compound & symmetry & case & theory & remark & result & experimental value \\
\hline
S₄SnZr & - & atomically thin sheet & PW91 & - & conduction band minimum below the vacuum level 6.35 eV & - \\
C₅Hf₄Ta & I4/mmm & - & MACE-MPA-0 (machine-learned potential) & without LO-TO splitting & ω_max(Γ) 639 1/cm & - \\
La₂O₇Ti₂ & Cmc2₁ & (001) in-plane biaxial strain of +1% & r2SCAN meta-GGA & - & cell length a 3.953 angstrom; unit-cell parameter b 25.86 angstrom; unit-cell parameter c 5.518 angstrom; density ρ 5.719 g/cm^3; mean NN distance 1.984 angstrom; minimum first-shell coordination distance d_min of Ti 1.790 angstrom & unstrained La2O7Ti2 (P21): density = 5.6 g/cm³ \\
Hf₂Se₈SiZr & Cm & - & MACE-MPA-0 (machine-learned potential) & without LO-TO splitting & ω_max(Γ) 278 1/cm & - \\
B2 YMg & Pm-3m & - & DFT (PBEsol) & - & atomic volume 26.5 Å^3/atom & volume = 27.65 Å³/atom (diffraction) \\
ordered SnS₁.₅Se₀.₅ & - & atomically thin sheet & HSE06@PBE & - & theoretical minimum direct energy gap 1.960 eV & - \\
LuO₃Y & P3m1 & - & SevenNet-l3i5 (machine-learned potential) & - & atomic volume 13.3 Å^3/atom & - \\
C₂SiW & P6₃mc & (0001) in-plane biaxial strain of -3% & DFT (PBE) & without LO-TO splitting & ω_max(Γ) 838 1/cm & - \\
Ru2CoPtSi8 & P2/m & - & PET-OMat-S (machine-learned potential) & - & minimum optical phonon frequency ω_min at the Γ point (imaginary modes negative) 49.41 1/cm & - \\
Ga6P5As & Cm & - & r²SCAN+D3(BJ) & doubtful: it includes the strain energy of another functional's geometry & formation energy per atom -0.49 eV per atom & - \\
CoGeMnNi & F4̄3m & - & SevenNet-l3i5 (machine-learned potential) & - & C11 169.4 GPa; C12 193.1 GPa; C44 32.90 GPa & - \\
ordered Sn₀.₄Si₀.₆ & R3̄m & - & r2SCAN meta-GGA & - & average DOS within approximately ±0.2 eV of the Fermi level 0.102 states/eV per atom & - \\
Mg4SnSiO8 & F-43m & - & optB88-vdW & - & atomic volume 10.8 Å^3/atom & - \\
O₂Ti & Pnma & - & MACE-MPA-0+D3(BJ) (machine-learned potential) & - & ΔE (vs. C2/m phase) 67.47 meV atom⁻¹ & - \\
AsGa₂In₂Sb₃ & Cm & (001) in-plane biaxial strain of +1.5% & r2SCAN meta-GGA & - & E_strained − E_unstrained 3.719 meV atom⁻¹; average in-plane normal stress (+ tensile, − compressive) 1.280 GPa & - \\
C₃Nb₂Ta & Immm & (001) in-plane biaxial strain of +1% & PW91 & - & atomic volume 11.5 Å^3/atom & - \\
ordered HgS₀.₅Te₀.₅ & P4̄m2 & biaxially strained by +1% in the (001) plane, cell otherwise fixed & r2SCAN meta-GGA & - & E_strained − E_unstrained 1.888 meV atom⁻¹; average in-plane normal stress (+ tensile, − compressive) 0.968 GPa & - \\
BiS₃Sb & P2₁/m & - & PBEsol0 & - & theoretical energy gap 1.53 eV & - \\
O₂₄VZr₁₁ & Pmm2 & - & DFT (PBE) & - & net magnetic moment μ 0.03 Bohr magnetons per atom & - \\
ordered Ge₀.₅Sn₂.₅N₄ & Pm & - & MACE-MPA-0 (machine-learned potential) & - & atomic volume 16.3 Å^3/atom & - \\
S₂Ti & - & atomically thin sheet & DFT (PBE) & doubtful: the gap is so narrow that the bands may be crossed or inverted & theoretical minimum direct energy gap 0.435 eV & - \\
Tl2SnGeCl6 & Pm & - & SevenNet-0 (machine-learned potential) & - & atomic volume 33.4 Å^3/atom & - \\
Ta2W3CN4 & P-6m2 & +2% biaxial strain in the (11-20) plane & r2SCAN meta-GGA & - & ε⊥ (normal to the (112̄0) plane) -1.102 % & - \\
ordered Ge₁.₅Si₁.₅P₄ & C2 & - & PET-MAD-S 1.6 (machine-learned potential) & - & formation energy per atom 0.11 eV per atom & - \\